{"compound": "CuAl2", "space_group": "Immm", "system": "(001)-oriented surface, film thickness 16.6 Å", "method": "EAM (force field)", "surface formation energy [J/m^2]": 1.11}
{"compound": "CoNiSi4", "space_group": "C2/m", "system": "(100) surface, 18.5 Å film", "method": "LDA", "work function φ [eV]": 5.05}
{"compound": "MnC2O6", "space_group": "P21/c", "system": "free-standing 2D crystal, 1-layer slab", "method": "r2SCAN+rVV10", "magnetic moment [μ_B/atom]": 0.33}
{"compound": "GeSi3", "space_group": "Pmma", "system": "P substituting for Ge, 25% P", "method": "mBJ", "calculated widest gap in the density of states around EF [eV]": 1.048, "calculated HOMO-LUMO energy gap ΔEHL [eV]": 0.000}
{"compound": "SrBaC4N4S4", "space_group": "C2", "method": "SCAN", "conduction-band effective mass [mₑ]": 1.66}
{"compound": "fluorite-type LaH2", "space_group": "Fm-3m", "system": "(110)-oriented surface, film thickness 4.0 Å", "method": "PBEsol", "work function φ [eV]": 2.17}
{"compound": "Si3C", "space_group": "P-4m2", "method": "PBE", "density of electronic states g(E) within roughly 0.4 eV on either side of the Fermi level [states/eV per atom]": 0.131}
{"compound": "Nb", "experiment": "volume = 18.56 Å³/atom (diffraction)", "method": "r2SCAN", "cell volume per atom [Å³ per atom]": 18.0}
{"compound": "Al2NP", "space_group": "P3m1", "system": "O substituting for N, 1 in 9", "method": "PBE", "cell length a [Å]": 3.525, "c [Å]": 5.738, "mean distance between the dopant and its 4 nearest neighbours [Å]": 2.195, "lattice volume change on a per-atom basis [%]": 1.893}
{"compound": "Zn2CdS3", "space_group": "I-4m2", "system": "(100)-oriented surface, film thickness 5.9 Å", "method": "PBE", "EA [eV]": 3.91}
{"compound": "orthorhombic NaBF4", "system": "(001)-oriented surface, film thickness 10.4 Å", "method": "HSE06@PBE", "ionization energy [eV]": 11.10}
{"compound": "chalcopyrite-type SnZnSb2", "system": "(110)-oriented surface, film thickness 4.5 Å", "experiment": "bulk SnZnSb2 (chalcopyrite, I-42d): band gap = 0.4 eV", "method": "rev-vdW-DF2", "calculated E_gap [eV]": 0.56}
{"compound": "2H-WSe2", "space_group": "P63/mmc", "experiment": "band gap = 1.2 eV (n-type)", "method": "r2SCAN", "calculated widest gap in the density of states around EF [eV]": 0.986, "calculated HOMO-LUMO energy gap ΔEHL [eV]": 0.986}
{"compound": "ZnCd2Cl6", "space_group": "C2/m", "system": "free-standing 2D crystal, 1-layer slab", "method": "PBE+D3(BJ)", "formation enthalpy [eV atom⁻¹]": -1.13}
{"compound": "NbWS2Se2", "space_group": "Cm", "system": "sheet, 1 layer", "method": "PBE+D3(BJ)", "remark": "doubtful", "work function φ [eV]": 5.79}
{"compound": "Hf2Ti2NbN5", "space_group": "R3m", "method": "PET-OMat-S (machine-learned potential)", "B0 [GPa]": 257}